Computed values

DFT-PBE run on Ga3AlN3As (P3m1) finished: formation energy = -0.3 eV/atom
DFT (r2SCAN) run on CaMgPt6O8 (Pm-3) (remark: doubtful: it includes the strain energy of another functional's geometry) finished: formation energy = -1.1 eV/atom
DFT-PBE run on chromium(III) oxychloride, ultrathin sheet (remark: doubtful: it includes the strain energy of another functional's geometry) finished: formation energy = -1.6 eV/atom
BLYP run on Mg2Zn (R32) (remark: doubtful: it includes the strain energy of another functional's geometry) finished: formation energy = 0.0 eV/atom
DFT-PBEsol run on SrZrO2 (R3m) finished: formation energy = -2.5 eV/atom
DFT (LDA) run on rhombohedral silver bismuth selenide finished: formation energy = -0.2 eV/atom [experiment: AgBiSe2 (P-3m1): formation enthalpy = -94.1 kJ/mol (298 K, EMF)]
rev-vdW-DF2 run on zirconium diselenide, ultrathin sheet (remark: doubtful: it includes the strain energy of another functional's geometry) finished: formation energy = -1.3 eV/atom
RPBE run on CsCNO (Pnma) (remark: doubtful: it includes the strain energy of another functional's geometry) finished: formation energy = -1.0 eV/atom
PET-OMat-S+D3(BJ) (machine-learned potential) run on In2GaPAs2 (I-4m2) finished: formation energy = -0.2 eV/atom
DFT-PBE run on TiSi3O8 (Fmm2) (remark: doubtful: it includes the strain energy of another functional's geometry) finished: formation energy = -2.9 eV/atom
DFT (r2SCAN) run on trigonal yttrium oxyfluoride, started as C2/m finished: formation energy = -4.3 eV/atom [experiment: formation enthalpy = -1235 kJ/mol (powder, 298 K, oxide melt drop solution calorimetry)]
DFT-PBE run on PMnO3 (P4mm) (remark: not the ground state; doubtful: it includes the strain energy of another functional's geometry) finished: formation energy = -0.9 eV/atom
MACE-MPA-0 (machine-learned potential) run on AlCu (P-6m2) finished: formation energy = -0.1 eV/atom [experiment: AlCu (C2/m): formation enthalpy = -9.8 kcal/mol (298 K)]
PBE+D3(BJ) run on SnPtSe4 (C2/m) finished: formation energy = -0.4 eV/atom
DFT (LDA) run on manganese(II) pyrophosphate (P21/c) (remark: not the ground state) finished: formation energy = -2.2 eV/atom
revTPSS run on Ge11Si (Cm) (remark: doubtful: it includes the strain energy of another functional's geometry) finished: formation energy = 0.0 eV/atom
rev-vdW-DF2 run on CoNi3Si8 (Cmmm) (remark: doubtful: it includes the strain energy of another functional's geometry) finished: formation energy = -0.4 eV/atom
DFT-PBEsol run on Sn5C4Ge (P3m1) finished: formation energy = 0.8 eV/atom
PBE+D3 run on Ag2IBr (P4/mmm) finished: formation energy = -0.2 eV/atom
DFT-PBE run on MgZnIn4O8 (F-43m) finished: formation energy = -1.7 eV/atom
WC run on Cs2RbBiF6 (Fm-3m) (remark: doubtful: it includes the strain energy of another functional's geometry) finished: formation energy = -2.8 eV/atom
PBE+D3(BJ) run on Sb2TeSe (P3m1) finished: formation energy = -0.2 eV/atom
PBE+U run on Ba2Mn2VF12 (P-1) finished: formation energy = -3.4 eV/atom
DFT-PBEsol run on ThNi2 (Fd-3m) finished: formation energy = -0.4 eV/atom
r2SCAN+rVV10 run on TaPtSe4 (P2/m) finished: formation energy = -0.6 eV/atom
MACE-MPA-0 (machine-learned potential) run on Ga2AlInAsSb3 (Cm) finished: formation energy = -0.2 eV/atom
DFT-PBEsol run on PZT 50/50 (Pmm2) (remark: doubtful: it includes the strain energy of another functional's geometry) finished: formation energy = -2.4 eV/atom
LAK run on silver thiogallate (P-4m2) (remark: doubtful: it includes the strain energy of another functional's geometry) finished: formation energy = -0.7 eV/atom [experiment: AgGaS2 (I-42d): formation enthalpy = -302.8 kJ/mol (298 K, EMF)]
DFT-PBE run on Pt3GeSe4, ultrathin sheet finished: formation energy = 0.0 eV/atom
DFT-PBE run on KAgMnS2 (I-4m2) (remark: not the ground state; doubtful: it includes the strain energy of another functional's geometry) finished: formation energy = -0.6 eV/atom
DFT (r2SCAN) run on Sr2HfPbO6 (Fm-3m) finished: formation energy = -2.8 eV/atom
AM05 run on In3AlSb2As2 (C2) (remark: doubtful: it includes the strain energy of another functional's geometry) finished: formation energy = -0.2 eV/atom